Calculated properties

TiSi2P2SeS in Pnma by r²SCAN => volume 20.8 Å³/atom
AlSi4C4N in P3m1 by r²SCAN => volume 10.4 Å³/atom
LiMg2AlF8 in P-421m by r²SCAN => volume 10.3 Å³/atom
CaRh(OH)Te2 in P3m1 by r²SCAN+rVV10 => volume 19.4 Å³/atom
Mn4GeP in Pnma by r²SCAN => volume 13.9 Å³/atom
AcRhSi3 in Cmcm by r²SCAN => density 7.24 g/cm³, cohesive energy 5.35 eV/atom, states at Fermi level 0.33 per eV per atom
HfZrNi6 in P63/mmc by r²SCAN => density 10.17 g/cm³, energy above competing phases 5 meV/atom, cohesive energy 5.46 eV/atom, states at Fermi level 0.16 per eV per atom
Cu4In3AlSe8 in P1 by r²SCAN+rVV10 => volume 23.5 Å³/atom
GdBe2Ge2 in I4/mmm by r²SCAN => energy of formation -0.35 eV/atom
Na5Mg10In4GaTe20 in P21 by r²SCAN+rVV10 => volume 35.2 Å³/atom
BiAl3Te6 in C2/m by r²SCAN+rVV10 => theoretical band gap 0.95 eV
HgNiPt3O8 in R-3m by r²SCAN+U => energy of formation -0.70 eV/atom
calcite-type SrCO3 by r²SCAN => density 3.40 g/cm³, energy above competing phases 53 meV/atom, cohesive energy 6.00 eV/atom; vs lab value: SrCO3 (strontianite, Pnma): density 3.7 g/cm³ (298 K)
Ti3V2Re4Pd(103) in P4/mmm by r²SCAN => surface energy 3.04 J/m2
Ir3CuAl4 in Im-3m by r²SCAN => volume 13.3 Å³/atom
Y27Ge53 in C2 by r²SCAN => mean surface energy of the equilibrium shape 0.37 J/m², share of the equilibrium shape on its main form of face 72 %, flatness of the equilibrium shape 4.49, elongation of the equilibrium shape 1.03, sphericity of the equilibrium shape 0.62, formation energy of a 5 nm particle -0.551 eV per atom
Lu3AlO6 in Cmc21 by r²SCAN => energy of formation -3.71 eV/atom
InGa4N5 in I-4 by r²SCAN => theoretical band gap 1.55 eV; vs lab value: InGa4N5 (alloy, P63mc): band gap 2.66 eV (film, 45 nm, band-edge photoluminescence peak)
Nowotny phase Mo5Si3C, face: (0 0 1) by a learned potential, on slabs that it relaxed and DFT didn't => mean surface energy of the equilibrium shape, from slabs that a learned potential relaxed and DFT didn't 2.74 J/m², share of the equilibrium shape on its main form of face, from slabs that a learned potential relaxed and DFT didn't 35 %, flatness of the equilibrium shape, from slabs that a learned potential relaxed and DFT didn't 1.06, elongation of the equilibrium shape, from slabs that a learned potential relaxed and DFT didn't 1, sphericity of the equilibrium shape, from slabs that a learned potential relaxed and DFT didn't 0.98, share of the equilibrium shape on {001}, from slabs that a learned potential relaxed and DFT didn't 2 %
rhombohedral Ba2BiTaO6 by the study of doping limits (r²SCAN, against HSE06's band edges) => p-type doping limit above the valence-band top 0.54 eV
KCuHfSe3(100) in P21/m by r²SCAN => ionization energy 2.38 eV
CuScHf2N4 in P63/mmc by r²SCAN => density 8.67 g/cm³, energy above competing phases 25 meV/atom, cohesive energy 6.59 eV/atom
Y4C4Te(001) in P-1 by r²SCAN+rVV10 => work function 4.05 eV
La4Bi2MgO4 in I4/mmm by HSE06 with spin-orbit coupling => theoretical band gap 0.05 eV
TlInP2 in I-42d by the study of doping limits (r²SCAN+rVV10, against HSE06's band edges) => p-type doping limit above the valence-band top -0.03 eV, n-type doping limit below the conduction-band bottom -1.10 eV
Li3Pr2(BO3)3 in P21/c by r²SCAN => bulk modulus 108 GPa
Mg3NiSi4P8 in C2 by r²SCAN => shear modulus 40 GPa, Young's modulus 102 GPa
B4AsP3 in P3m1 by HSE06 with spin-orbit coupling => theoretical band gap 1.43 eV
Cd2Al2Te5(001) in C2 by r²SCAN+rVV10 => ionization energy 5.60 eV
Sc5Si4 in Pnma by r²SCAN => density 3.28 g/cm³, energy above competing phases 21 meV/atom, cohesive energy 5.13 eV/atom, states at Fermi level 0.75 per eV per atom
La2Pd3Ga2 in Cmcm by r²SCAN => energy of formation -0.87 eV/atom
Mn3Cu in P4/nmm by r²SCAN => shear modulus 52 GPa, Young's modulus 131 GPa